Hg2BaNaF5 (space group I4/mcm) by DFT-HSE06 -> calculated direct gap E_g^dir 2.40 eV
NaN5 (space group Amm2) by DFT-r2SCAN -> calculated direct gap E_g^dir 5.11 eV
ZrRb2Br2Cl4 (space group I4/m) by DFT-HSE06 -> calculated direct gap E_g^dir 4.35 eV [expt.: ZrRb2Br2Cl4 (alloy, Fm-3m): optical gap 3.78 eV (optical band gap)]
CsScMo2O8 (space group P-3m1) by DFT-HSE06 -> calculated direct gap E_g^dir 5.21 eV
Zn2SrN2 (space group P-3m1) by DFT-HSE06 -> calculated direct gap E_g^dir 1.72 eV [expt.: band gap 1.6 eV (powder)]
SnKF3 (space group P-1) by DFT-HSE06 -> calculated direct gap E_g^dir 4.37 eV
HgPtS2 (space group C2/m) by DFT-HSE06 -> calculated direct gap E_g^dir 2.41 eV, density 7.99 g/cc, energy relative to competing phases 33 meV atom⁻¹
GaBN2 (space group I-42d) by DFT-HSE06 -> calculated direct gap E_g^dir 4.23 eV, density 5.49 g/cc, energy relative to competing phases 236 meV atom⁻¹
ZnGeAsP (space group P2) by DFT-HSE06 -> calculated direct gap E_g^dir 1.18 eV, density 4.74 g/cc, energy relative to competing phases 12 meV atom⁻¹
Hg2Mn4Sr3P6 (space group C2/m) by DFT-HSE06 -> calculated direct gap E_g^dir 1.23 eV, calculated band gap with SOC 1.23 eV
TiCuRb3O4 (space group C2/m) by DFT-r2SCAN -> calculated direct gap E_g^dir 2.41 eV
Ba2CdSe3 (space group Pnma) by DFT-HSE06 -> calculated direct gap E_g^dir 2.54 eV